Simulation summary

* CdZn2S3 (space group Cmc21), temperature: 300: r2SCAN c-axis κ_lat at room temperature from first-principles Boltzmann transport (r²SCAN) 11.25 W/(m K)
* ZrGeO3 (space group No. 148): phonons at Γ and the response to a field (r2SCAN+rVV10) static relative permittivity supplied to AMSET 20.1, ħω_po 75 meV
* terbium osmium chloride Tb3OsCl3 (space group No. 11): r2SCAN visible light transmittance of a film 10 nm thick 46 %, negative of the ratio of the real to the imaginary part of the permittivity at 633 nm 0.00, reflectance R at λ = 633 nm 30 %, polarised reflectance contrast ΔR at 633 nm 12 points
* scandium copper oxide Sc3CuO (space group No. 63): linear response in r2SCAN electron-phonon coupling constant λ 0.51
* ZrNbSi (space group I4/mmm), spin-orbit: if heavy: linear response in r2SCAN electron-phonon coupling constant λ 0.34
* BaZn2As2O8 (space group No. 14): HSE06 theoretical direct gap Eg^dir 5.20 eV, D_calc 4.30 g/cm3, energy relative to competing phases -45 meV/atom
* strontium copper silicide SrCu2Si2 (space group No. 139), (112) slab: PBEsol surface formation energy 1.15 J m⁻²
* calcium magnesium vanadium oxide CaMg30VO32 (space group No. 123): Boltzmann equation in r2SCAN+U r2SCAN+U BTE mode-averaged phonon linewidth normalized by frequency at room temperature 0.80 %
* Zn3MoN4 (space group Pmn21), start: r²SCAN, carriers: holes: G0W0@r2SCAN, with spin-orbit coupling where it matters, averaged at 300 K, over all directions avg. mh* at the G0W0 level 1.48 m0
* bismuth magnesium tin oxide Bi2MgSnO6 (space group No. 146): HSE06 theoretical band gap 4.25 eV
* ZrSiO4 (space group No. 141): DD-r2SCANH with spin-orbit coupling theoretical band gap 7.75 eV; vs lab value: band gap 6.5 eV (body-centred tetragonal, approximate experimental value)
* InAsO3 (space group No. 62): HSEsol theoretical direct gap Eg^dir 3.51 eV, D_calc 6.52 g/cm3, energy relative to competing phases 48 meV/atom
* titanium nickel phosphide Ti4Ni2P3 (space group No. 38): r2SCAN net spin moment 0.00 Bohr magnetons per atom
* BiBO3 (space group P21/c): r2SCANh volume 13.1 Å³ per atom; vs lab value: volume 13.07 Å³/atom (diffraction)
* MnBaTeO6 (space group No. 149): Boltzmann equation in the hybrid HSE06 coherence fraction κC/κL at room temperature (HSE06, BTE) 1.66 %, HSE06 average phonon linewidth-to-frequency ratio at room temperature 0.8 %
* Na2BaSnS4 (space group I-42m): r2SCAN enthalpy of formation -1.40 eV/atom
* Y3VO6 (space group Ia-3): r2SCAN+U+rVV10 enthalpy of formation -3.52 eV/atom
* ilmenite NaSbO3, temperature: 300, mass of: Sb, mass: 23.0: Boltzmann equation in r2SCAN, with Sb's mass set to 23 r2SCAN Boltzmann-transport lattice thermal conductivity κ_lat at room temperature, averaged over x, y and z, with the mass of one element artificially changed 9.26 W/(m K), largest eigenvalue of κ_lat (r2SCAN, phonon BTE, T = 300 K, one element's mass altered) 11.98 W/(m K), lattice thermal conductivity along the least conductive direction at room temperature (BTE, r2SCAN, one element's atomic mass modified) 3.82 W/(m K), κL,max/κL,min at room temperature (r²SCAN, BTE, mass of one element modified) 3.14, isotopically pure average lattice thermal conductivity at room temperature (r2SCAN, BTE, one element's mass changed) 9.27 W/(m K), r²SCAN BTE mode-averaged phonon linewidth normalized by frequency at room temperature with mass substitution on one element 1.41 %
* Nb3SBr4Cl3 (space group P3m1), wavelength: 355, thickness: 2000, diameter: 50, bias: 3, gap: HSE06, bands: semilocal: a photodiode's simulation (drift-diffusion, with HSE06's gap and AMSET on r2SCAN's bands) PD bandwidth 0.14 GHz, quantum efficiency η at λ = 355 nm 100 %, efficiency-bandwidth product 0.14 GHz, saturation current density J_sat 4.8 A/cm²
* strontium zinc oxide SrZn2O3 (space group No. 36): HSEsol enthalpy of formation -2.01 eV/atom
* Ti-Fe-Co compound Ti5FeCo6 (space group No. 71): r2SCAN largest atom-resolved magnetic moment 3.22 μB, Js 0.68 T, magnitude of the spin polarisation of the Fermi-level density of states 58 %, energy of the lowest non-ferromagnetic order relative to the ferromagnetic state 34 meV per magnetic atom
* calcium aluminum oxide CaAl4O7 (space group No. 62): r2SCAN elastic shear modulus 39 GPa, E-modulus 90 GPa
* Mg-Ti-Co compound MgTi4Co5 (space group No. 166), (10-14) slab: r2SCAN electron work function 3.62 eV
* ScIrSi2 (space group Pnma): r2SCAN D_calc 8.00 g/cm3, cohesive energy of the solid 6.06 eV/atom, Fermi-level density of states 0.145 per eV per atom